Task: estimate the PET-OMAD-S (machine-learned potential) result for Y₃ZnGa₃Ge₂ (P6̄2m, hexagonal).
Answer: formation enthalpy -0.69 eV per atom

Q: What does r²SCAN+D3(BJ) give for RbScTe₂ (P6₃/mmc, hexagonal)?
A: The formation enthalpy is -1.49 eV per atom.

Q: What does HSE06 give for Zr₂TiPdTe₈ (Pm, monoclinic) (remark: doubtful: it includes the strain energy of another functional's geometry)?
A: The formation enthalpy is -0.80 eV per atom.

Task: estimate the PET-OMat-S (machine-learned potential) result for Mg2Pt5AsP (P4mm).
Answer: formation enthalpy -0.57 eV per atom

Q: What does r2SCAN give for Ti₂Pt₁₂ZnGa (I4/mmm, tetragonal)?
A: The formation enthalpy is -0.72 eV per atom.

Q: What does LDA give for Y₆AsN₂S₂ (C2/m, monoclinic) (remark: doubtful: it includes the strain energy of another functional's geometry)?
A: The formation enthalpy is -1.86 eV per atom.

Q: What does r2SCAN give for Sr₂PdCuAs₂ (P6̄m2, hexagonal)?
A: The formation enthalpy is -1.03 eV per atom.

Task: estimate the HSE06 result for Cd₅HgSe₆ (P31m, trigonal).
Answer: formation enthalpy -0.68 eV per atom

Task: estimate the optB88-vdW result for Mg₃Y₄Co₂ (P2/m, monoclinic) (remark: doubtful: it includes the strain energy of another functional's geometry).
Answer: formation enthalpy -0.20 eV per atom

Q: What does r2SCAN give for RhCo₂Ni (I4/mmm, tetragonal)?
A: The formation enthalpy is -0.02 eV per atom.

Task: estimate the AM05 result for tetragonal SiS₂ (remark: doubtful: it includes the strain energy of another functional's geometry).
Answer: formation enthalpy -0.61 eV per atom
Experimentally, SiS2 (Ibam) has a formation enthalpy of -250 kJ/mol (298 K, thermochemical tables).

Q: What does MACE-MPA-0 (machine-learned potential) give for Ti8C3P2N3 (P-3m1)?
A: The formation enthalpy is -1.28 eV per atom.

Q: What does r2SCAN give for ZrTiNb2Mn8 (P3m1) (remark: doubtful: the cells may be in different spin or electronic states, so their differences needn't come from the stated change)?
A: The formation enthalpy is 0.10 eV per atom.

Task: estimate the HSE06 result for Zr₂Sn (P4/nmm, tetragonal) (remark: doubtful: it includes the strain energy of another functional's geometry).
Answer: formation enthalpy -0.53 eV per atom

Task: estimate the mBEEF result for Sn5Si3Ge2 (Cm) (remark: doubtful: it includes the strain energy of another functional's geometry).
Answer: formation enthalpy 0.14 eV per atom

Task: estimate the PBEsol result for SrRuGe3 (I4mm).
Answer: formation enthalpy -0.45 eV per atom

Task: estimate the SevenNet-0 (machine-learned potential) result for Ca₆Sc₂Cu₃Au₅ (I4mm, tetragonal).
Answer: formation enthalpy -0.57 eV per atom

Task: estimate the HSE06 result for Sc₄Ag₂CuAl (R3̄m, rhombohedral) (remark: doubtful: it includes the strain energy of another functional's geometry).
Answer: formation enthalpy -0.34 eV per atom

Task: estimate the PET-MAD-S 1.6 (machine-learned potential) result for BaTiRhP2 (I-4m2).
Answer: formation enthalpy -1.26 eV per atom

Task: estimate the PBEsol result for V8Au2AlSiB4 (Imm2).
Answer: formation enthalpy -0.33 eV per atom

Q: What does GAM give for alpha-SrSiO₃ (remark: doubtful: it includes the strain energy of another functional's geometry)?
A: The formation enthalpy is -2.79 eV per atom.
As measured, SrSiO3 (C2/c) has a formation enthalpy of -1601 kJ/mol (298 K).

Task: estimate the HSE06 result for K₂SrZn₂Se₂S₂ (Cm, monoclinic).
Answer: formation enthalpy -1.34 eV per atom

Task: estimate the MACE-MPA-0 (machine-learned potential) result for MgGa₂Se₂Te₂ (P1, triclinic).
Answer: formation enthalpy -0.66 eV per atom

Q: What does r2SCAN give for CaGe₃ (I4/mmm, tetragonal)?
A: The formation enthalpy is -0.25 eV per atom.

Q: What does MACE-MPA-0 (machine-learned potential) give for BaSr₂SnO (P4/mmm, tetragonal)?
A: The formation enthalpy is -1.51 eV per atom.

Task: estimate the HSE06 result for Ti₂ZrMoC₄ (R3m, rhombohedral) (remark: doubtful: it includes the strain energy of another functional's geometry).
Answer: formation enthalpy -0.74 eV per atom

Q: What does r2SCAN give for Sc₂ZrTi₃Mn₂P₄ (Cm, monoclinic) (remark: doubtful)?
A: The formation enthalpy is -1.05 eV per atom.

Q: What does PBEsol give for Ba3SrPBr5 (Imm2)?
A: The formation enthalpy is -2.06 eV per atom.

Q: What does HSE06 give for Ti₄TaAl₅ (P2/m, monoclinic) (remark: doubtful: it includes the strain energy of another functional's geometry)?
A: The formation enthalpy is -0.43 eV per atom.

Q: What does MACE-MPA-0+D3(BJ) (machine-learned potential) give for Ga₂Al₃InN₆ (P1, triclinic)?
A: The formation enthalpy is -0.97 eV per atom.

Q: What does BEEF-vdW give for Ni₂InSnBi₂ (P4₂/mcm, tetragonal) (remark: doubtful: it includes the strain energy of another functional's geometry)?
A: The formation enthalpy is 0.01 eV per atom.

Q: What does WC give for ZnIn₄P₄S (R3m, rhombohedral) (remark: doubtful: it includes the strain energy of another functional's geometry)?
A: The formation enthalpy is -0.27 eV per atom.